DFT results

At the r2SCAN level, defect chalcopyrite HgGa2Se4 in I-4 shows a length of lattice vector a of 5.808 Å and a length of lattice vector c of 10.85 Å. Measurements on HgGa2Se4 (I-4) find a = 5.715, c = 10.78 Å (defect chalcopyrite, 298 K).
At the PBE level, a neutral Si vacancy in α-ThSi2-type LaSi2 (30-atom cell, La-rich) (remark: doubtful: it includes the strain energy of another functional's geometry) shows a ΔE_f of -0.7 eV.
According to PBE, Si2CGe in R3m has a volume of 16 Å³ per atom.
According to PBE, a neutral Al-on-Ga antisite in GaAlSb2 in R3m (28-atom cell) has an average outward breathing displacement of the defect's nearest neighbours of 0.002 Å and a maximum change in position of a host atom of 0.003 Å.
According to PBEsol, a (101) slab of InTe in I4/mcm (5.4 Å film) has a specific surface energy of 0.2 J m-2.
According to PW91, substitutional Al on the Zn site in a sheet of ZnIn2S4 (1 in 4) (remark: doubtful) has a work function Φ of 5.3 eV.
According to SCAN, a (11-20) surface slab of CdZnS2 (about 8 Å thick (on the ordered crystal's own axes)) has an ionization energy of 6.4 eV.
At the rSCAN level, L12 Fe3Ni shows an electronic DOS in a window of about ±0.4 eV centered on the Fermi energy of 0.877 states/eV per atom, a spin polarisation in the vicinity of the Fermi level of -71.14 % and a maximum site-projected spin moment of 2.737 Bohr magnetons.
According to r2SCAN+rVV10, LaYGeI2 in R3m has a calculated E_g (direct) of 0.654 eV.
At the PET-OMat-S (machine-learned potential) level, neutral antisite Mo on the As sublattice in MoGaAs in Fmm2 (under +0.8% of biaxial strain in the (110) plane, 27-atom cell, from the pure elements) shows a ΔE_f of 1.7 eV.
According to r2SCAN, wolframite InTaO4 in P2/c has an isotropic shear modulus μ (Hill approximation) of 76.27 GPa, a Young's modulus E in the Hill approximation of 201.8 GPa, a VRH Poisson's ratio of 0.323, a polycrystalline longitudinal elastic wave velocity v_l of 5.956 km s⁻¹, a speed of sound (shear waves, polycrystal) of 3.043 km s⁻¹ and a Debye temperature from elastic wave velocities of 442.3 K.
According to PBE, CoAg in R-3m has a volume of 15 Å³ per atom.
According to MACE-MPA-0 (machine-learned potential), a sheet of Ti2Sn2Te3SSe4 (remark: doubtful: the cell and its end members may not have kept one structure) has a ΔE_mix vs. isostructural 2D TiSnS2Se2 and 2D TiSnTe2Se2 of -4.022 meV per atom.
According to r2SCAN, monoclinic CsHSO4 has a length of lattice vector a of 8.166 Å, a b lattice parameter of 5.783 Å, a length of lattice vector c of 11.04 Å and a lattice parameter β (conventional cell) of 119.2 degrees. In experiments on it, a = 8.214, b = 5.809, c = 10.984 Å (296 K, X-ray diffraction, on the paper's own axes).
According to LDA, a (100) slab of TaRe in Cmmm (6.3 Å film) has a specific surface energy of 3.8 J m-2.
At the WC level, a (0001) surface slab of CdSnO3 (about 15 Å thick (on the ordered crystal's own axes), with Sr for the outermost Cd) shows an ionization energy of 3.2 eV.
According to LDA, an isolated sheet of CdI2-type FeBr2 (2 layers) has a work function Φ of 5.1 eV.
At the PBE0 level, substitutional Ba on the K site in KAlSiO4 in P31c (25% Ba) shows a calculated maximum gap around the Fermi energy of 5.024 eV, a calculated electronic gap between occupied and empty levels of 0.959 eV, a total magnetic moment per cell of 0.999 Bohr magnetons and a maximum site-projected spin moment of 0.062 Bohr magnetons.
At the PET-OMAD-S (machine-learned potential) level, a (0001) slab of α-Ga2O3 (9.0 Å film) shows a specific surface energy of 1.1 J m-2.
At the PBEsol level, wurtzite GaN (under -0.75% of biaxial strain in the (0001) plane) shows a length of lattice vector a of 3.159 Å and a length of lattice vector c of 5.207 Å. Measurements on unstrained GaN (P63mc) find a = 3.19 Å (300 K).
At the PBE level, a (11-20) slab of CdHgSTe in P3m1 (6.6 Å film) shows an ionization energy of 5.5 eV.
According to PBEsol, a (11-20) slab of MoP in P-6m2 (9.6 Å film) has a nearest-neighbor distance averaged over all atoms of 2.406 Å, a distance between the top and bottom atomic planes of the slab of 8.288 Å and a separation of the closest pair of atoms of 2.358 Å.
According to WC, a (110) slab of Sn2SiGe in Imm2 (12.4 Å film, hydrogen-capped) has an ionization energy of 4.5 eV.
At the PBE+D3(BJ) level, a neutral Nb vacancy (next to 4 S and 2 Se) in NbSSe in Pm (36-atom cell) (remark: doubtful: it relaxed to a cell whose proportions differ from the given one's by over 8%) shows an electronic DOS in a window of about ±0.4 eV centered on the Fermi energy of 0.554 states/eV per atom.
According to PBE, a (001) slab of trirutile-type MgTa2O6 (13.8 Å film) has a conduction band minimum below the vacuum level of 4.8 eV.
At the LDA level, a (010) slab of HfZrO4 in Pc (10.1 Å film) shows an ionization energy of 7.2 eV.
According to r2SCAN, P substituting for Si (site 1 of 5) in Ge3Si5 in Pm (1 in 20) has a ΔE_sub of 0.5 eV.
At the PBEsol level, a neutral Mg vacancy (next to 8 Li, 2 Mg and 4 Si) in Li2MgSi in P-43m (32-atom cell) shows an average outward breathing displacement of the defect's nearest neighbours of -0.241 Å and a maximum change in position of a host atom of 1.006 Å.
At the PBE level, Ge substituting for Ga (next to 1 As, 3 In and 3 Li) in Li2InGa2As in P3m1 (1 in 12) shows an electronic DOS in a window of about ±0.4 eV centered on the Fermi energy of 0.271 states/eV per atom.
At the MACE-MPA-0+D3(BJ) (machine-learned potential) level, a neutral N vacancy (next to 4 Si) in GeSi5N8 in R-3m (28-atom cell, from the pure elements) shows a ΔE_f of 5.8 eV.
According to r2SCAN+D3(BJ), an isolated sheet of MoSTe in P6_3mc (3 layers) has a nearest-neighbor distance averaged over all atoms of 2.518 Å, a thickness d from the bottommost to the topmost atom of 16.54 Å and a mean interlayer distance of 6.598 Å.
According to PBEsol, Pt3Au in C2/c (remark: doubtful) has an electronic DOS in a window of about ±0.4 eV centered on the Fermi energy of 1.130 states/eV per atom.